Calculated properties

We ran HSE06 on K<sub>2</sub>SrF<sub>6</sub> (P-1) and found that its calculated energy band gap is 3.34 eV.
We ran r2SCAN on Ca2Au6Ge3 (P-62m) and found that its calculated energy band gap is 0.00 eV.
We ran HSE06 on ordered RbI<sub>0.8</sub>Cl<sub>0.2</sub> (Immm) and found that its calculated energy band gap is 4.90 eV.
We ran r2SCAN+U on Mn<sub>3</sub>Pa<sub>2</sub>O<sub>8</sub> (C2/m) and found that its calculated energy band gap is 1.51 eV.
In the lab, AgIn0.5Ga0.5Te2 (alloy, I-42d) shows a band gap of 1.14 eV (film, optical absorption). We ran GW (G0W0 from HSE06) on ordered AgIn<sub>0.5</sub>Ga<sub>0.5</sub>Te<sub>2</sub> (I-42m) and found that its calculated energy band gap is 0.88 eV.
We ran r2SCAN on MnRuRhGe (F-43m) and found that its calculated energy band gap is 0.00 eV.
When Tl<sub>2</sub>ZrI<sub>2</sub>Br<sub>4</sub> (C2/m) is calculated with HSE06, the calculated energy band gap is 3.05 eV.
We ran HSE06 on TiTeSe (P2/m) and found that its calculated energy band gap is 0.00 eV.
We ran HSE06 on Zn<sub>2</sub>MnSe<sub>3</sub> (Cc) and found that its calculated energy band gap is 2.68 eV.
We ran HSE06 on C<sub>6</sub>H<sub>11</sub>N<sub>2</sub>O<sub>4</sub>P (P-1) and found that its calculated energy band gap is 4.86 eV.
We ran r2SCAN+U on Na<sub>3</sub>Co(AsO<sub>4</sub>)(BO<sub>3</sub>) (P2<sub>1</sub>/m) and found that its calculated energy band gap is 2.64 eV.
We ran HSE06 on Ca6Co(CN2)2N3 (P21212) and found that its calculated energy band gap is 2.35 eV.